First-principles data

Within PET-OMat-S (machine-learned potential), MgMnO$_{2}$ (No. 8) is found to have an average volume per atom of 13.2 Å^3/atom. B2 CoAl (No. 221) was studied in PBE, where its average volume per atom equals 11.6 Å^3/atom. Within r2SCAN, BaSrHf2O6 (Imm2) (at 20 GPa) is found to have an average volume per atom of 12.8 Å^3/atom. Within PET-MAD-S 1.6 (machine-learned potential), CdHgSe$_{2}$ (No. 156) (biaxial ε$_{∥}$ = +1%, (0001) plane) is found to have an average volume per atom of 29.7 Å^3/atom. hcp Ag (No. 194) (biaxial ε$_{∥}$ = -1.2%, (10$\bar{1}$0) plane) was studied in PBEsol, where its average volume per atom equals 16.5 Å^3/atom. Measurements on unstrained Ag (P63/mmc) find a volume of 17.81 Å³/atom (diffraction). TaNiSi2 (Pmm2) was studied in PET-OMat-S (machine-learned potential), where its average volume per atom equals 14.1 Å^3/atom. Within MACE-MPA-0 (machine-learned potential), TaNb$_{2}$N$_{3}$ (No. 164) is found to have an average volume per atom of 11.1 Å^3/atom. zinc blende AlAs (No. 216) was studied in PBEsol, where its average volume per atom equals 22.9 Å^3/atom. In experiments on it, the volume is 22.67 Å³/atom (diffraction).